formula & symmetry & case & measured & method & remark & V/N [A^3/atom] \\
\hline
Mg2ScNi3 & P4/mmm & - & - & vdW-DF-cx & - & 14.4 \\
AlBi3O & No. 221 & - & - & MACE-MPA-0 (machine-learned potential) & - & 26.0 \\
LaCu2InO4 & P-3m1 & -1.5% biaxial strain in the (0001) plane & - & SevenNet-0 (machine-learned potential) & - & 16.1 \\
Al$_{4}$PdNiRu$_{4}$ & Amm2 & -1% uniaxial strain along [001] & - & r2SCAN meta-GGA & - & 13.2 \\
Mg$_{4}$KSb$_{3}$ & P4/mmm & - & - & AM05 & - & 30.6 \\
Pt$_{4}$Si & I4/m & - & - & DFT-LDA & - & 14.7 \\
MoMgN$_{2}$ & P6$_{3}$/mmc & +1% uniaxial strain along [0001] & unstrained MoMgN2 (P63/mmc): volume = 9.68 Å³/atom (298 K, diffraction) & vdW-DF-C09 & - & 9.8 \\
Mg2SSe & P-4m2 & - & - & r2SCAN meta-GGA & - & 24.3 \\
AgSbS & C2/m & - & - & GGA-PBEsol & doubtful: it relaxed to a cell whose proportions differ from the given one's by over 8% & 22.7 \\
Zn$_{7}$SeTe$_{6}$ & R3m & - & - & GGA-PBEsol & - & 27.1 \\
CMo$_{2}$ & P$\bar{3}$m1 & -1.5% biaxial strain in the (10-10) plane & - & mBEEF & - & 12.1 \\
SnFeCo$_{2}$ & P4/mmm & - & - & TM & - & 13.0 \\